Computed values

According to GGA-PBEsol, HfSiC₂ (R3m, no. 160) has a lattice parameter along the a axis of 3.282 angstrom, a c of 66.60 angstrom, a mass density of 7.395 g/cm3, a mean nearest-neighbour distance of 1.972 angstrom, a smallest first-neighbour distance of hafnium of 2.080 angstrom and a longest Hf–neighbour distance in the first coordination sphere of 2.214 angstrom.
At the GGA-PBEsol level, nickel monoaluminide (R3̄m, no. 166) shows a lattice parameter along the a axis of 2.701 angstrom, a c of 11.58 angstrom, a mass density of 5.833 g/cm3, a mean nearest-neighbour distance of 2.482 angstrom, a smallest first-neighbour distance of aluminum of 2.482 angstrom and a longest Al–neighbour distance in the first coordination sphere of 2.701 angstrom. Experiment gives NiAl (Pm-3m) a density of 5.86 g/cm³.
According to GGA-PBE, Pt₃Zn₃SnSb (Pmm2, no. 25) has a lattice parameter along the a axis of 4.880 angstrom, a cell length b of 6.144 angstrom, a c of 4.654 angstrom, a mass density of 12.16 g/cm3 and a mean nearest-neighbour distance of 2.682 angstrom.
According to GGA-PBE, Li2PbMgP2O8 (P-3) (+1.6% uniaxial strain along [11-20]) has a lattice parameter along the a axis of 5.061 angstrom, a c of 7.035 angstrom, a mass density of 4.587 g/cm3, a mean nearest-neighbour distance of 1.743 angstrom, a smallest first-neighbour distance of magnesium of 2.107 angstrom and a longest Mg–neighbour distance in the first coordination sphere of 2.145 angstrom.
According to PBE+D3(BJ), BiVS4 (P-6m2) (spins ferromagnetic) has a lattice parameter along the a axis of 3.414 angstrom, a c of 11.88 angstrom, a mass density of 5.373 g/cm3 and a mean nearest-neighbour distance of 2.567 angstrom.
At the r2SCAN+D3(BJ) level, TaMo₂ReS₈ (Pmm2, no. 25) shows a lattice parameter along the a axis of 3.182 angstrom, a cell length b of 12.36 angstrom, a c of 5.512 angstrom, a mass density of 6.247 g/cm3, a mean nearest-neighbour distance of 2.400 angstrom and a smallest first-neighbour distance of sulfur of 2.391 angstrom.
According to GGA-PBEsol, ScIn2GaN4 (Cm) (at 5 GPa) has a lattice parameter along the a axis of 12.39 angstrom, a cell length b of 3.392 angstrom, a c of 5.877 angstrom, a mass density of 6.088 g/cm3, a mean nearest-neighbour distance of 2.016 angstrom and a smallest first-neighbour distance of scandium of 2.035 angstrom.
According to r²SCAN, CdHgZn2S4 (P3m1) (+1% biaxial strain in the (0001) plane) has a lattice parameter along the a axis of 4.009 angstrom, a c of 26.24 angstrom, a mass density of 5.199 g/cm3, a mean nearest-neighbour distance of 2.405 angstrom, a smallest first-neighbour distance of cadmium of 2.513 angstrom and a longest Cd–neighbour distance in the first coordination sphere of 2.540 angstrom.
According to GGA-PBE, SmCo2C2 (Fddd) has a lattice parameter along the a axis of 5.902 angstrom, a cell length b of 8.774 angstrom and a c of 8.923 angstrom.
At the GGA-PBEsol level, SrFePt (Imma, no. 74) (+1.2% uniaxial strain along [100]) shows a lattice parameter along the a axis of 5.205 angstrom, a cell length b of 5.665 angstrom, a c of 7.590 angstrom, a mass density of 10.05 g/cm3, a mean nearest-neighbour distance of 2.805 angstrom and a smallest first-neighbour distance of strontium of 3.111 angstrom.
At the GGA-PBE level, Ge (P43212) shows a lattice parameter along the a axis of 6.013 angstrom, a c of 7.160 angstrom, a mass density of 5.591 g/cm3, a mean nearest-neighbour distance of 2.518 angstrom and a shortest interatomic distance involving Ge of 2.518 angstrom. In experiments on it, a = 5.93, c = 6.98 Å (st12) and the density is 5880 kg/m³ (γ, tP12, metastable, decompressed from high pressure).
According to r²SCAN, BaSrHf₂O₆ (P4/mmm, no. 123) (P4/mmm order with 33% unlike pairs) has a lattice parameter along the a axis of 4.134 angstrom, a c of 8.268 angstrom, a mass density of 7.965 g/cm3 and a mean nearest-neighbour distance of 2.229 angstrom.
According to GGA-PBE, Cu2O (Pn-3m) (+2.4% biaxial strain in the (111) plane) has a lattice parameter along the a axis of 4.321 angstrom, a mass density of 5.908 g/cm3, a mean nearest-neighbour distance of 1.869 angstrom, a smallest first-neighbour distance of copper of 1.863 angstrom, a longest Cu–neighbour distance in the first coordination sphere of 1.875 angstrom and an ε_zz (z normal to the (111) plane) of -4.097 %. In experiments on unstrained Cu2O (Pn-3m), the density is 6 g/cm³ (293 to 298 K). In experiments on unstrained Cu2O (cuprite, Pn-3m), a = 4.27 Å.
At the GGA-PBE level, Ba₂OI₂ (Ibam, no. 72) (-1.5% biaxial strain in the (001) plane) shows a lattice parameter along the a axis of 7.644 angstrom, a cell length b of 13.83 angstrom, a c of 6.925 angstrom, a mass density of 4.941 g/cm3, a mean nearest-neighbour distance of 2.951 angstrom and a smallest first-neighbour distance of barium of 2.540 angstrom. In the lab, Ba2OI2 (Ibam) shows a = 7.492, b = 13.909, c = 6.747 Å (re-indexed published powder X-ray pattern, on the paper's own axes).
At the GGA-PBEsol level, a sheet of Zr2N2ClBr shows a lattice parameter along the a axis of 3.608 angstrom, a mean nearest-neighbour distance of 2.353 angstrom and a thickness d from the bottommost to the topmost atom of 6.343 angstrom.
According to GGA-PBEsol, Na4Pd3AuPb4 (C222) has a lattice parameter along the a axis of 9.219 angstrom, a cell length b of 10.33 angstrom, a c of 5.638 angstrom, a mass density of 8.890 g/cm3 and a mean nearest-neighbour distance of 2.879 angstrom.
At the r²SCAN level, cubic germanium monosulfide (Fm3̄m, no. 225) shows a lattice parameter along the a axis of 5.387 angstrom, a mass density of 4.447 g/cm3 and a mean nearest-neighbour distance of 2.694 angstrom. As measured, GeS (amorphous) has a density of 3.31 g/cm³ (freshly precipitated powder).
According to r²SCAN, TaNb₄N₅ (P6̄m2, no. 187) (-2.4% biaxial strain in the (11-20) plane) has a lattice parameter along the a axis of 2.909 angstrom, a c of 14.05 angstrom, a mass density of 9.850 g/cm3, a mean nearest-neighbour distance of 2.184 angstrom, a smallest first-neighbour distance of tantalum of 2.180 angstrom and a longest Ta–neighbour distance in the first coordination sphere of 2.208 angstrom.
At the DFT-LDA level, BaCdPF (P4/nmm) (+4.5% biaxial strain in the (001) plane) shows a lattice parameter along the a axis of 4.444 angstrom, a c of 8.709 angstrom, a mass density of 5.786 g/cm3, a mean nearest-neighbour distance of 2.647 angstrom, a smallest first-neighbour distance of cadmium of 2.696 angstrom and a longest Cd–neighbour distance in the first coordination sphere of 3.143 angstrom. Measurements on unstrained BaCdPF (P4/nmm) find a = 4.33 Å (powder).
According to GGA-PBE, CoNiGeSi (P2₁, no. 4) (+1% biaxial strain in the (001) plane) has a lattice parameter along the a axis of 4.625 angstrom, a cell length b of 4.604 angstrom, a c of 4.541 angstrom, a mass density of 7.499 g/cm3, a mean nearest-neighbour distance of 2.380 angstrom and a smallest first-neighbour distance of germanium of 2.393 angstrom.
At the GGA-PBEsol level, titanium aluminide (P6̄m2, no. 187) shows a lattice parameter along the a axis of 2.845 angstrom, a c of 4.621 angstrom, a mass density of 3.838 g/cm3, a mean nearest-neighbour distance of 2.835 angstrom, a smallest first-neighbour distance of aluminum of 2.835 angstrom and a longest Al–neighbour distance in the first coordination sphere of 2.845 angstrom. In experiments on TiAl (P4/mmm), the density is 3.9 g/cm³.
According to GGA-PBE, TaSiCSn (Pmm2, no. 25) (at 20 GPa) has a lattice parameter along the a axis of 2.875 angstrom, a cell length b of 2.890 angstrom, a c of 7.223 angstrom, a mass density of 9.400 g/cm3, a mean nearest-neighbour distance of 2.085 angstrom and a smallest first-neighbour distance of tantalum of 2.604 angstrom.
At the GGA-PBEsol level, W₄CoNi (R3̄m, no. 166) (at 9 GPa) shows a lattice parameter along the a axis of 4.189 angstrom, a c of 17.69 angstrom, a mass density of 15.81 g/cm3, a mean nearest-neighbour distance of 2.349 angstrom, a smallest first-neighbour distance of tungsten of 2.335 angstrom and a longest W–neighbour distance in the first coordination sphere of 2.985 angstrom.
According to GGA-PBEsol, SbTe₃ (R3m, no. 160) (at 8 GPa) has a lattice parameter along the a axis of 3.753 angstrom, a c of 25.53 angstrom, a mass density of 8.072 g/cm3, a mean nearest-neighbour distance of 3.001 angstrom, a smallest first-neighbour distance of antimony of 2.962 angstrom and a longest Sb–neighbour distance in the first coordination sphere of 2.998 angstrom.